Calculated properties

HSE predicts that kesterite CZGeS (I$\bar{4}$, #82) (+3% biaxial strain in the (110) plane) has a calculated band gap of 1.82 eV. In the lab, unstrained Cu2ZnGeS4 (I-4) shows a band gap of 2.25 eV (single crystal, spectroscopic ellipsometry at room temperature).